Computed values

- NiIn4 (space group Pm-3m): PET-OMat-S (machine-learned potential) formation energy from the elements -0.01 eV atom⁻¹
- MgBi2HfO6 (space group R3): HSE06 (remark: without LO-TO splitting) highest phonon wavenumber at q = 0 (without LO–TO splitting) 702 cm-1
- Li2CsI3 (space group P-4m2), at 4 GPa: AM05 V/N 31.4 Å3/atom
- BaCaZnMg (space group F-43m): SCAN+rVV10 (remark: doubtful: it includes the strain energy of another functional's geometry) formation energy from the elements -0.07 eV atom⁻¹
- CuMoF6 (space group R-3): PBEsol+SOC DOS near EF (about ±0.2 eV) 0.708 states/eV per atom, highest spin magnetic moment among all atomic sites 1.158 μB, max. abs. orbital moment on a single atom 0.143 μB
- ordered Ga0.5Al0.5P (space group R3m): LAK V/N 21.3 Å3/atom
- Sc2PSe (space group P4/mmm), lattice fixed to that of Sc2AsSe: PBEsol in-plane ρλ product 15.16 10⁻¹⁶ Ω m², (ρλ)_c 15.14 10⁻¹⁶ Ω m²
- AgCuGa2O4 (space group P-6m2): PBEsol lowest optical-branch frequency at the BZ center (negative for an imaginary mode) 44.87 cm-1
- BaRh2Sb (space group R-3m): PBEsol bulk modulus B 69 GPa
- ordered TaMo1.5W0.5 (space group Cmmm): LDA DOS near EF (about ±0.4 eV) 0.532 states/eV per atom
- tetradymite (Bi2Te2S): r2SCAN+rVV10 (remark: without LO-TO splitting) highest phonon wavenumber at q = 0 (without LO–TO splitting) 203 cm-1
- RbCd2BO3BrCl (space group R3): r2SCAN+D3(BJ) V/N 25.9 Å3/atom
- KSrSb (space group F-43m): vdW-DF2 V/N 45.0 Å3/atom
- LuScAl4S8 (space group C2/m), lattice fixed to that of LuScIn4S8: HISS DOS near EF (about ±0.4 eV) 0.303 states/eV per atom
- Ta2NbMo2Rh (space group I4/mmm): PET-MAD-S 1.6 (machine-learned potential) GH 79.82 GPa, aggregate Young's modulus Y (VRH) 210.4 GPa, maximum phonon frequency at Γ (simulation cell) 246.6 cm-1, energy of mixing ΔE_mix (reference states: Ta3Mo2Rh and Nb3Mo2Rh, both in space group P4/mmm) -8.537 meV atom⁻¹, Poisson's ratio νH in the Hill approximation 0.318, polycrystalline P-wave velocity 4.875 km/s
- scheelite calcium tungstate: WC V/N 12.9 Å3/atom [experiment: volume = 13.04 Å³/atom (298 K, diffraction)]
- ordered Sn0.25Ge0.75 (space group R-3m), uniaxial ε_[11-20] = +3%, ε⊥ = 0: SevenNet-l3i5 (machine-learned potential) lowest optical-branch frequency at the BZ center (negative for an imaginary mode) 34.58 cm-1
- ordered GaTe0.5S0.5 (space group P63mc), biaxially strained by +1.6% in the (0001) plane: HSE06+D3 V/N 27.4 Å3/atom
- YSbO4 (space group I41/amd): r2SCANh calculated VBM–CBM gap 4.08 eV
- CaMgIn2 (space group Fm-3m): LDA lowest optical-branch frequency at the BZ center (negative for an imaginary mode) 84.41 cm-1
- YCr2SiP (space group I4mm): PBEsol (remark: not the ground state) bulk modulus B 152 GPa
- BaGaAs (space group P3m1): LDA (remark: doubtful: the gap is so narrow that the bands may be inverted) electron effective mass 0.34 m_e
- Ba2BiTaO6 (space group C2/m), +1% uniaxial strain along [001]: PBEsol ΔE vs. the undeformed cell 0.800 meV atom⁻¹, σ_uniaxial (tensile > 0) 1.660 GPa
- BaCaPI (space group R3m): PBEsol (remark: doubtful) orientationally averaged effective hole mass (harmonic average) 0.774 m_e